Computed values

Task: estimate the MS-B86bl result for calcium iron arsenide (space group P-3m1) (remark: not the ground state).
Answer: mean atomic volume 19.0 Å³ per atom

Q: What does TASK give for Al5P4As (space group I-4) (remark: doubtful)?
A: The electron band mass is 0.32 m0.

Q: What does OFR2 give for La2Mg3Ba (space group P4/mmm)?
A: The mean atomic volume is 33.3 Å³ per atom.

Q: What does hybrid DFT (HSE06) give for SnNiF6 (space group R-3) (uniaxial [0001] strain of -2%)?
A: The unit-cell parameter a is 5.359 angstrom, the unit-cell edge length c is 13.50 angstrom, the density ρ is 4.323 g/cm^3, the average nearest-neighbor distance is 1.972 angstrom, the d_min(Sn–first shell) is 1.968 angstrom and the maximum distance from Sn to its first-shell neighbors is 1.968 angstrom.
Measurements on unstrained SnNiF6 (R-3) find a = 5.15 Å (powder, uncertain last digit).

Q: What does AM05 give for lithium niobite (space group P63/mmc)?
A: The calculated lowest direct bandgap is 1.636 eV.

Task: estimate the hybrid DFT (HSE06) result for AlInS3 (space group Cc).
Answer: min. optical phonon freq. at Γ (imag. as negative) 59.85 cm⁻¹

Task: estimate the SevenNet-0 (machine-learned potential) result for GaIrHfMg (space group F-43m).
Answer: mean atomic volume 17.5 Å³ per atom

Q: What does r²SCAN+D3(BJ) give for Zr3Se2SH3Cl3 (space group Cm)?
A: The Γ-point frequency of the computational cell's topmost phonon branch is 1342 cm⁻¹ and the mixing energy relative to ZrSHCl and ZrSeHCl in the R3m structure is 0.231 meV per atom.

Task: estimate the DFT-PBEsol result for InScN2 (space group R3m).
Answer: min. optical phonon freq. at Γ (imag. as negative) 66.73 cm⁻¹

Q: What does HISS give for Sn2Ge3C (space group P3m1)?
A: The mean atomic volume is 21.9 Å³ per atom.

Task: estimate the PET-OMat-S (machine-learned potential) result for W4Ni3 (space group P6/mmm).
Answer: mean atomic volume 13.7 Å³ per atom

Q: What does SG4 give for SrBaTe2 (space group R-3m) (uniaxial [11-20] strain of +3%)?
A: The energy relative to the unstrained structure is 3.996 meV per atom and the σ_uniaxial (tensile > 0) is 1.121 GPa.

Task: estimate the DFT (r2SCAN) result for HfTi2N2 (space group Immm) (at 5 GPa).
Answer: unit-cell parameter a 3.093 angstrom, lattice constant b 4.083 angstrom, unit-cell edge length c 9.522 angstrom, density ρ 8.347 g/cm^3, average nearest-neighbor distance 2.083 angstrom and d_min(Ti–first shell) 2.052 angstrom

Task: estimate the hybrid DFT (HSE06) result for PbTiZrN2 (space group Cmcm) (lattice fixed to that of ZrTiPbO2) (remark: without LO-TO splitting).
Answer: ω_max(Γ) 868 cm⁻¹

Task: estimate the r²SCAN+D3(BJ) result for GaY2Lu2N5 (space group R-3m).
Answer: ε(0) 59.6

Task: estimate the hybrid DFT (HSE06) result for Tl2H2I3Br (space group Fmm2) (ε_biax = +0.5% in the (001) plane).
Answer: calculated lowest direct bandgap 2.955 eV

Q: What does DFT-PBEsol give for AlSrSiP3 (space group P21)?
A: The polycrystalline shear wave velocity is 2.866 km s⁻¹ and the θD from the mean sound velocity is 336.8 K.

Task: estimate the PET-OMat-S (machine-learned potential) result for ZrNiCuAl (space group P-3m1).
Answer: Hill-averaged shear modulus GH 61.91 GPa, E_VRH 160.7 GPa, total energy with respect to the F-43m structure 0.77 meV per atom, VRH Poisson's ratio 0.298, longitudinal wave velocity of the polycrystalline aggregate 5.700 km s⁻¹ and polycrystalline shear wave velocity 3.057 km s⁻¹

Q: What does optB86b-vdW+U give for IrLaSi3 (space group I4mm)?
A: The calculated band-gap energy is 0.00 eV.
Experimentally, IrLaSi3 (I4mm) has a band gap of 0 eV (a metal, no gap).

Task: estimate the DFT (r2SCAN) result for Si5C (space group P-6m2) (remark: without LO-TO splitting).
Answer: ω_max(Γ) 737 cm⁻¹

Q: What does hybrid DFT (HSE06) give for GaIn3P3As (space group Pm) ((001) biaxial strain, ε∥ = -2.25%, ε⊥ = 0)?
A: The calculated lowest direct bandgap is 1.395 eV, the energy relative to the unstrained structure is 13.80 meV per atom and the mean in-plane normal stress in the tension-positive convention is -4.127 GPa.

Q: What does rev-vdW-DF2 give for Al6GaP4As3 (space group R3m)?
A: The electron band mass is 0.34 m0.

Task: estimate the PET-OMAD-S+D3(BJ) (machine-learned potential) result for HgGaAlSe4 (space group I-4).
Answer: enthalpy of formation -0.53 eV/atom

Task: estimate the hybrid DFT (HSE06) result for NbBiBa2O6 (space group R-3).
Answer: density ρ 7.139 g/cm^3, average nearest-neighbor distance 2.169 angstrom, unit-cell parameter a 6.075 angstrom, unit-cell edge length c 14.68 angstrom and Bi-site bond length averaged over the 6 nearest neighbours 2.338 angstrom

Task: estimate the DFT (r2SCAN) result for AlGa2SbAs2 (space group Cm).
Answer: electron band mass 0.07 m0

Q: What does DFT-PBEsol give for Ge4S7Te (space group R3m) (remark: without LO-TO splitting)?
A: The ω_max(Γ) is 332 cm⁻¹.

Task: estimate the hybrid DFT (HSE06) result for Ti2N (space group P-3m1) (on the lattice of Hf2N).
Answer: density of electronic states g(E) within roughly 0.2 eV on either side of the Fermi level 0.558 states/eV per atom and average vF 3.415 10⁵ m/s

Q: What does hybrid DFT (HSE06) give for SbSeO (space group I4/mmm) (remark: without LO-TO splitting)?
A: The ω_max(Γ) is 396 cm⁻¹.

Q: What does PET-MAD-S 1.6 (machine-learned potential) give for ZnPtSi (space group F-43m)?
A: The C11 is 142.2 GPa, the C12 is 139.5 GPa and the C44 is -15.28 GPa.

Task: estimate the DFT-PBEsol result for Ta2Mg4O9 (space group P63/m).
Answer: calculated band-gap energy 4.33 eV

Q: What does r²SCAN+D3(BJ) give for AuCuTlRbI4 (space group C2) (ε = +1% along [100], all other strain components zero)?
A: The energy relative to the unstrained structure is 0.347 meV per atom and the σ_uniaxial (tensile > 0) is 0.285 GPa.

Task: estimate the r²SCAN+rVV10 result for InTiY2N (space group P4/mmm).
Answer: mean atomic volume 19.9 Å³ per atom